DFT results

PBEsol run on InPO4 (I41/amd) finished: static dielectric constant = 9.7
PBE run on Al4P3As (P-4m2), +2.25% biaxial strain in the (001) plane finished: static dielectric constant = 10.9
LDA run on BaCdPF (P4/nmm) (remark: doubtful) finished: static dielectric constant = 17.4
PBE run on RbCdScN₂ (P4̄m2, tetragonal) finished: static dielectric constant = 15.6
PBE run on Na₆Cl₅Br (Cmmm, orthorhombic), -1.5% biaxial strain parallel to (010) finished: static dielectric constant = 6.4
PBEsol run on potassium bromide (P6₃/mmc, hexagonal) finished: static dielectric constant = 3.9 [expt.: KBr (NaCl structure, Fm-3m): static permittivity = 4.78]
PBEsol run on GaAl2N3 (Cmc21), -2.4% biaxial strain in the (001) plane, other dimensions held finished: static dielectric constant = 8.7
PBEsol run on 3R-CuRhO₂, +3% biaxial strain parallel to (0001) (remark: doubtful) finished: static dielectric constant = 13.2
PBE run on LaAlO3 (P3m1) finished: static dielectric constant = 20.9 [expt.: LaAlO3 (rhombohedral perovskite, R-3c): static permittivity = 23 (298 K)]
PBE run on zinc-blende aluminum nitride finished: static dielectric constant = 8.6 [expt.: AlN (F-43m): static permittivity = 8.07 (film, from the ellipsometric dielectric function)]
PBE run on potassium tetrafluorogallate (I4̄m2, tetragonal) finished: static dielectric constant = 7.0
PBE run on tetragonal lead titanate finished: static dielectric constant = 32.9 [expt.: static permittivity = 200 (ceramic, approximate)]
PBE run on Pb3ZnSSe3 (R3m) finished: static dielectric constant = 14.5
PBE+D3 run on fluorite MgF2 (Fm-3m) finished: static dielectric constant = 10.1 [expt.: MgF2 (phase not stated): static permittivity = 5.5 (at radar frequencies)]
PBE+D3(BJ) run on AlBNP (P6̄m2, hexagonal) (remark: doubtful) finished: static dielectric constant = 16.0
PBEsol run on YBi₂O₄Cl (P4/mmm, tetragonal), +0.75% biaxial strain parallel to (110) finished: static dielectric constant = 25.9
PBEsol run on BaCaF₄ (R3̄m, rhombohedral) finished: static dielectric constant = 12.4
PBE run on Na₃OI (Pm3̄m, cubic), +1.2% biaxial strain parallel to (001) finished: static dielectric constant = 8.6
PBEsol run on KBe₂BO₃F₂ (R32, rhombohedral), initial structure: C2 finished: static dielectric constant = 5.7
PBEsol run on Cs₄Br₃Cl (Im3̄m, cubic) finished: static dielectric constant = 9.0
PBE run on B1 magnesium selenide finished: static dielectric constant = 19.7
PBEsol run on MgZnO₂ (R3̄m, rhombohedral), +1% strain along [112̄0], no Poisson relaxation finished: static dielectric constant = 17.1
r²SCAN+D3(BJ) run on Ga₃P₂As (P3m1, trigonal) finished: static dielectric constant = 11.8
PBE run on SiGeO₄ (Cmmm, orthorhombic), +3% strain along [001], no Poisson relaxation finished: static dielectric constant = 14.3